DFT results

SiGe$_{2}$N$_{4}$ (P2$_{1}$/m, monoclinic) by DFT (r2SCAN) -> computed maximum gap around the Fermi energy 3.428 eV, computed energy gap between occupied and unoccupied states 3.428 eV
Mg$_{2}$CdZn$_{5}$O$_{8}$ (R3m, rhombohedral) by DFT (LDA) -> computed maximum gap around the Fermi energy 0.330 eV, computed energy gap between occupied and unoccupied states 0.330 eV
ordered Ga$_{0.375}$Al$_{0.625}$As (Pm, monoclinic) by HISS+SOC -> computed maximum gap around the Fermi energy 2.228 eV, computed energy gap between occupied and unoccupied states 2.228 eV
Pb$_{4}$S$_{2}$SeTe (R$\bar{3}$m, rhombohedral) by hybrid DFT (HSE06) -> computed maximum gap around the Fermi energy 0.942 eV, computed energy gap between occupied and unoccupied states 0.942 eV
InGa$_{4}$Al$_{3}$N$_{8}$ (Cm, monoclinic), neutral Al-on-Ga antisite (site 4 of 4), 32 atoms per supercell by DFT-PBEsol -> computed maximum gap around the Fermi energy 1.915 eV, computed energy gap between occupied and unoccupied states 1.915 eV
ordered Cd$_{0.75}$Zn$_{0.25}$S (Amm2, orthorhombic), neutral O interstitial, 32 atoms per supercell by DFT-PBEsol -> computed maximum gap around the Fermi energy 1.135 eV, computed energy gap between occupied and unoccupied states 1.135 eV
Mg$_{15}$AuC$_{24}$ (Cm, monoclinic) by r²SCAN+rVV10 -> computed maximum gap around the Fermi energy 0.858 eV, computed energy gap between occupied and unoccupied states 0.000 eV
Ba$_{3}$Ca$_{3}$As$_{2}$P$_{4}$ (P$\bar{6}$2m, hexagonal) by DFT (r2SCAN) -> computed maximum gap around the Fermi energy 0.380 eV, computed energy gap between occupied and unoccupied states 0.380 eV
CsReF$_{6}$ (R$\bar{3}$, rhombohedral) by DFT (r2SCAN) -> computed maximum gap around the Fermi energy 3.501 eV, computed energy gap between occupied and unoccupied states 0.000 eV
B$_{6}$PAs$_{3}$Sb$_{2}$ (P3m1, trigonal) by hybrid DFT (HSE06) -> computed maximum gap around the Fermi energy 1.016 eV, computed energy gap between occupied and unoccupied states 1.016 eV
Pb$_{4}$SnS$_{5}$ (C2/m, monoclinic) by LAK -> computed maximum gap around the Fermi energy 0.719 eV, computed energy gap between occupied and unoccupied states 0.719 eV [expt.: Pb0.8Sn0.2S (alloy, Pnma): band gap 1.22 eV (295 K, diffuse reflectance)]
Ba$_{3}$HfTi$_{2}$O$_{9}$ (Amm2, orthorhombic), N substitutional on O (next to 2 Ti), dopant: N, 11.1% by hybrid DFT (HSE06) (remark: doubtful: the step to a band edge, which was taken from another method's bands, may not hold here) -> computed maximum gap around the Fermi energy 0.636 eV
Ca$_{2}$GeS$_{4}$ (Ama2, orthorhombic), Al substitutional on Ge, substitution level 1/4 by DFT (r2SCAN) -> computed maximum gap around the Fermi energy 2.998 eV, computed energy gap between occupied and unoccupied states 0.000 eV
Fr$_{2}$AgBiCl$_{6}$ (Fm$\bar{3}$m, cubic) by hybrid DFT (HSE06) -> computed maximum gap around the Fermi energy 2.848 eV, computed energy gap between occupied and unoccupied states 2.848 eV
MnBiNbO5 (P1) by TASK -> computed maximum gap around the Fermi energy 3.333 eV, computed energy gap between occupied and unoccupied states 3.333 eV
LuScHfO$_{5}$ (Cmc2$_{1}$, orthorhombic), N substitutional on O (site 2 of 5), substitution level 1/20 by DFT (r2SCAN) -> computed maximum gap around the Fermi energy 3.718 eV, computed energy gap between occupied and unoccupied states 0.870 eV